## HfO2 in Pbca
DFT-r2SCAN results
highest phonon frequency: 797 cm-1
highest longitudinal phonon frequency at gamma: 797 cm-1
mean phonon frequency: 368 cm-1
Debye temperature of the mean phonon frequency: 705 K
widest phonon gap: 0 cm-1
zero point energy: 68.4 meV/atom
experiment: HfO2 (P21/c): Debye temperature 484 K (polycrystal, from elastic constants, from sonic-resonance elastic moduli)

## cubic Zn<sub>2</sub>TiO<sub>4</sub> in Fd-3m
DFT-r2SCAN results
highest phonon frequency: 793 cm-1
highest longitudinal phonon frequency at gamma: 783 cm-1
mean phonon frequency: 339 cm-1
Debye temperature of the mean phonon frequency: 651 K
widest phonon gap: 101 cm-1
zero point energy: 63.1 meV/atom

## A15 Nb<sub>3</sub>Bi
DFT-r2SCAN results
highest phonon frequency: 237 cm-1
mean phonon frequency: 157 cm-1
Debye temperature of the mean phonon frequency: 301 K
widest phonon gap: 0 cm-1
zero point energy: 29.1 meV/atom
isochoric specific heat at 298 K: 0.194 J/(g K)

## NiAs-type CrTe in P6<sub>3</sub>/mmc
DFT-r2SCAN results
highest phonon frequency: 204 cm-1
mean phonon frequency: 119 cm-1
Debye temperature of the mean phonon frequency: 228 K
widest phonon gap: 0 cm-1
zero point energy: 22.1 meV/atom
isochoric specific heat at 298 K: 0.269 J/(g K)

## monoclinic BaS<sub>4</sub>O<sub>13</sub> in C2/c
DFT-r2SCAN results
highest phonon frequency: 1440 cm-1
highest longitudinal phonon frequency at gamma: 1440 cm-1
mean phonon frequency: 517 cm-1
Debye temperature of the mean phonon frequency: 991 K
widest phonon gap: 123 cm-1
zero point energy: 96.1 meV/atom

## tau-Co<sub>23</sub>B<sub>6</sub>
DFT-r2SCAN results
highest phonon frequency: 582 cm-1
mean phonon frequency: 274 cm-1
Debye temperature of the mean phonon frequency: 526 K
widest phonon gap: 133 cm-1
zero point energy: 51.0 meV/atom
isochoric specific heat at 298 K: 0.432 J/(g K)

## orthorhombic Rb<sub>2</sub>ZnCl<sub>4</sub> in Pnma
r2SCAN+rVV10 results
highest phonon frequency: 328 cm-1
highest longitudinal phonon frequency at gamma: 328 cm-1

## rhombohedral RbCrSe<sub>2</sub> in R3m
DFT-r2SCAN results
highest phonon frequency: 273 cm-1
highest longitudinal phonon frequency at gamma: 270 cm-1
mean phonon frequency: 145 cm-1
Debye temperature of the mean phonon frequency: 279 K
widest phonon gap: 20 cm-1
zero point energy: 27.0 meV/atom